Computed values

DFT (PBEsol) predicts that orthorhombic Ag$_4$Cl$_2$IBr in Ama2 has a V/N of 28.2 Å^3/atom.
HSE06 hybrid DFT predicts that tetragonal MgPb$_4$SSe$_4$ in I4/m (at p = 1.5 GPa) has a V/N of 26.5 Å^3/atom.
r²SCAN+D3(BJ) predicts that monoclinic TiMoReS$_6$ in Cm (+3.6% strain applied along the [100] axis) has a V/N of 18.2 Å^3/atom.
PET-OMat-S (machine-learned potential) predicts that tetragonal SrMnZnP in P4/nmm has a V/N of 20.7 Å^3/atom.
DFT (PBEsol) predicts that rhombohedral SrCa$_2$Cu$_9$ in R-3m ((0001) biaxial strain, ε = -3%) has a V/N of 15.5 Å^3/atom.
BEEF-vdW gives Ti7Te in Fm-3m (at 3 GPa) a V/N of 17.0 Å^3/atom.
r2SCAN meta-GGA gives cubic YAgCuCd in F-43m a V/N of 19.5 Å^3/atom.
DFT (PBEsol) gives monoclinic calcium thiosilicate in P2$_1$/m a V/N of 21.5 Å^3/atom.
MACE-MPA-0 (machine-learned potential) predicts that orthorhombic CsInCuSe$_2$ in Cmme (remark: doubtful: it relaxed to a cell whose proportions differ from the given one's by over 8%) has a V/N of 33.4 Å^3/atom.
r2SCAN meta-GGA gives monoclinic tantalum(IV) oxide in P2$_1$/c a V/N of 11.7 Å^3/atom. When TaO2 (I41/a) is measured, the volume is 11.31 Å³/atom (diffraction).
r2SCAN meta-GGA gives tetragonal SnC$_2$Si$_{13}$ in P-42m a V/N of 18.0 Å^3/atom.
DFT (PBEsol) predicts that tetragonal NaLaSn$_2$O$_6$ in P4/mmm has a V/N of 13.2 Å^3/atom.
r2SCAN meta-GGA predicts that Li2NbVS4 in P-6m2 has a V/N of 15.3 Å^3/atom.
DFT-LDA gives tetragonal Fe$_2$Pt$_2$PdNi in P4mm a V/N of 12.7 Å^3/atom.
HSE06 hybrid DFT gives trigonal Cd$_3$Hg$_3$S$_2$Se$_4$ in P3m1 a V/N of 28.1 Å^3/atom.
r2SCAN meta-GGA gives CoPtNi2Ge2 in P4mm (remark: doubtful: a missing or small moment may come from starting with too little spin, or none) a V/N of 12.8 Å^3/atom.
DFT (PBEsol) predicts that orthorhombic Ge$_3$SeTe$_2$ in Pmmn ((100) biaxial strain, ε = -1%) has a V/N of 24.1 Å^3/atom.
DFT-LDA predicts that tetragonal YAg$_2$In$_2$ in I4/mmm has a V/N of 21.6 Å^3/atom.
PET-OMat-S (machine-learned potential) predicts that VNbO4 in I-4m2 has a V/N of 12.9 Å^3/atom.
DFT (PBEsol) predicts that AgC2N3 in Pnma has a V/N of 15.0 Å^3/atom. Experiment gives it a volume of 14.53 Å³/atom (diffraction).
DFT (PBEsol) gives Fe4PtPd2Ni3 in P4mm a V/N of 12.2 Å^3/atom.
HSE06 hybrid DFT gives SrMg2V2O8 in R3m a V/N of 12.5 Å^3/atom.
DFT (PBEsol) predicts that rhombohedral Sc$_2$In$_2$GaN$_5$ in R3m has a V/N of 11.4 Å^3/atom.
DFT (PBEsol) predicts that cubic Mg$_2$GeSe$_4$ in Fd-3m ((001) biaxial strain, ε = +0.75%) has a V/N of 23.0 Å^3/atom.